Calculated properties

evGW@r2SCAN gives triclinic C<sub>18</sub>H<sub>18</sub>Br<sub>2</sub>N<sub>2</sub>O<sub>2</sub> (space group No. 2) a theoretical electronic band gap of 6.33 eV. DFT-LDA predicts that hexagonal Ni<sub>3</sub>AuIn<sub>2</sub> (space group No. 191) has a D(E) averaged from about 0.2 eV below to about 0.2 eV above E<sub>F</sub> of 0.769 states/eV per atom. SevenNet-l3i5+D3(BJ) (machine-learned potential) gives monoclinic RbAuH<sub>2</sub>S<sub>2</sub> (space group No. 6) (remark: doubtful: it relaxed to a cell whose proportions differ from the given one's by over 8%) a lowest Γ-point phonon frequency excluding acoustic modes (imaginary reported as negative) of 36.69 1/cm. B3PW91 predicts that monoclinic In<sub>2</sub>O<sub>3</sub> (space group No. 12) (15 GPa) has a theoretical electronic band gap of 2.82 eV. When In2O3 (cubic, Ia-3) at ambient pressure is measured, the band gap is 2.8 eV. r²SCAN predicts that rhombohedral Cs<sub>2</sub>Rb<sub>2</sub>KCuSb<sub>2</sub> (space group No. 166) (biaxially strained by -1% in the (10-10) plane) has a strain energy of 0.866 meV/atom and an average of the two in-plane principal stresses (tension taken as positive) of -0.296 GPa. TASK gives CsKNa2Mg4P4 (space group I4mm) (remark: doubtful) a direction-averaged hole mass m<sub>h</sub> (harmonic mean) of 0.864 m_0. GGA-PBEsol gives hexagonal HfCuIn (space group No. 189) (biaxially strained by +1% in the (0001) plane) a D(E) averaged from about 0.2 eV below to about 0.2 eV above E<sub>F</sub> of 0.408 states/eV per atom, a strain energy of 1.635 meV/atom and an average of the two in-plane principal stresses (tension taken as positive) of 1.463 GPa. HSE gives rhombohedral Na<sub>3</sub>Ag<sub>3</sub>As<sub>2</sub> (space group No. 166) a theoretical direct gap E<sub>g</sub>,dir of 1.140 eV and a median of the optical transition energies of 3.158 eV. GGA-PBEsol predicts that FePd4In5 (space group P4/mmm) has a density of 10.44 g/cc, an avg. NN distance r<sub>NN</sub> of 2.785 Å, a unit cell dimension a of 3.203 Å, a lattice parameter c of 16.37 Å and a mean Fe-site bond distance (CN = 8) of 2.733 Å. MS-B86bl predicts that rhombohedral NiFe (space group No. 166) has a D(E) averaged from about 0.2 eV below to about 0.2 eV above E<sub>F</sub> of 0.915 states/eV per atom, a mean Fermi speed of 3.601 10⁵ m/s, an electron spin polarization in an energy window around E<sub>F</sub> of -67.25 % and a largest atomic spin magnetic moment of 2.725 Bohr magnetons. In experiments on NiFe (alloy, Fm-3m), the ordered moment is 2.6 μB (for Fe, neutron diffuse scattering). GGA-PBEsol gives BeHgSe₂Te₂Zn₂ (space group P1) a direction-averaged hole mass m<sub>h</sub> (harmonic mean) of 0.207 m_0. DFT-LDA gives BaInTe2F (space group P4/mmm) a theoretical electronic band gap of 0.00 eV.